First-principles data

| compound | symmetry | system | functional | remark | result | measured |
|---|---|---|---|---|---|---|
| Mg2Y4Ge3Sb | Amm2 | - | r2SCAN+rVV10 | doubtful: it includes the strain energy of another functional's geometry | ΔE_f -0.89 eV/atom | - |
| ZnCdSb3I | Cc | (0 1 0) slab, t_film = 5.0 Å | PBE | doubtful: it includes the strain energy of another functional's geometry | E_surf 0.30 J/m² | - |
| omega-titanium | - | (0001) slab, t_film = 6.5 Å | r2SCAN | - | N(E) within ~0.2 eV of E_F 1.114 states/eV per atom | - |
| PdTeSe | P3m1 | Br substituting for Se, 1 in 9 | LDA | - | N(E) within ~0.4 eV of E_F 0.453 states/eV per atom | - |
| indium metal | Im-3m | (1 1 1) slab, t_film = 8.6 Å | LDA | - | work function φ 4.16 eV | In (I4/mmm): work function = 4.12 eV |
| PdPtGeSi | Pmc21 | neutral point defect V_Pt, 32-site supercell | PBE | - | average displacement of first-nearest-neighbor atoms away from the defect site -0.095 Å; largest displacement of a host atom 0.255 Å | - |
| zinc blende indium monoantimonide | - | (1 1 0) slab, t_film = 11.7 Å | PBE+D3 | - | calculated smallest valence-to-conduction band gap at the same k-point 0.503 eV | bulk InSb (sphalerite, F-43m): band gap = 0.17 eV (300 K, direct) |
| NiAs-type BiRh | - | - | PBE | - | a-axis lattice constant 4.174 Å; unit-cell edge length c 5.719 Å; volumetric mass density 12.00 g/cc; mean nearest-neighbour distance 2.802 Å; shortest interatomic contact 2.802 Å | a = 4.075, c = 5.669 Å (NiAs type), density = 12.65 g/cm³ (pycnometric) |
| Au2AgRb3C6N6 | P-1 | - | HSE06@PBE | - | calculated band-gap energy 4.37 eV | - |
| rock-salt LaSe | Fm-3m | (110) surface, 4.3 Å film | PBEsol | - | E_surf 1.01 J/m² | - |
| ordered Cs2Na1.5Li0.5SiO4 | P1 | - | MACE-MPA-0 (machine-learned potential) | - | V/N 18.6 Å^3/atom | - |
| Ti3CN2 | C2/m | - | LDA | doubtful: it includes the strain energy of another functional's geometry | ΔE_f -1.83 eV/atom | - |
| Mg3Sb2 | P-3m1 | Ag substituting for Mg (6-fold site), under -1.5% of biaxial strain in the (0001) plane, 1 in 27 | PBEsol | - | a-axis lattice constant 4.484 Å; unit-cell edge length c 7.193 Å; mean dopant–neighbour distance over the 6 closest atoms 3.025 Å; volume change per atom -0.480 % | - |
| Sr4MgZnN4 | Cmmm | - | r2SCAN | - | ΔE_f -0.71 eV/atom | - |
| CaFCl | P63/mmc | neutral H interstitial, 24-atom cell | RPBE | - | total spin moment per cell 1 Bohr magnetons; largest on-site spin moment 0.338 Bohr magnetons | - |
| Mg4LiB3N6 | Im-3m | - | PBEsol | - | electron band mass 0.29 m_e | - |
| PtZrSi2 | Pmn21 | (1 0 0) slab, t_film = 8.1 Å | PBEsol | - | N(E) within ~0.2 eV of E_F 0.382 states/eV per atom | - |
| monoclinic disilver carbonate | - | - | PBEsol | - | a-axis lattice constant 3.140 Å; b-axis length 9.584 Å; unit-cell edge length c 4.948 Å | a = 4.852, b = 9.553, c = 3.255 Å (diffraction structure refinement, on the paper's own axes) |
| Ta3TiGe2Si6 | C2 | - | PBE | - | volumetric mass density 8.341 g/cc; mean nearest-neighbour distance 2.574 Å; a-axis lattice constant 8.741 Å; b-axis length 8.490 Å; unit-cell edge length c 4.853 Å; lattice parameter β (conventional cell) 90.04 deg | - |
| dirubidium oxide | R-3m | (10-11) slab, t_film = 18.2 Å | r2SCAN | - | calculated smallest valence-to-conduction band gap at the same k-point 0.534 eV | - |
| Ga3PAsSb | P3m1 | neutral point defect Li_i, 24-atom supercell, elemental reference states | PET-MAD-S 1.6 (machine-learned potential) | - | defect formation energy -0.22 eV | - |
| ordered Hg0.5Zn0.5Se | P3m1 | (11-20) slab, t_film = 6.2 Å | RPBE | doubtful: it includes the strain energy of another functional's geometry | E_surf 0.10 J/m² | - |
| aluminum orthophosphate | I-4 | point defect B_Al, 1 in every 5 substituted | HSE06@PBE | - | calculated max. energy gap near E_F 7.817 eV; calculated energy gap between occupied and unoccupied states 7.817 eV | undoped AlPO4 (phase not stated): optical gap = 8.1 eV |
| rock salt lead sulphide | - | (0 0 1) slab, t_film = 14.6 Å | LDA | - | E_vac − E_VBM 4.43 eV | PbS (Fm-3m): ionisation energy = 5 eV (photoemission threshold) |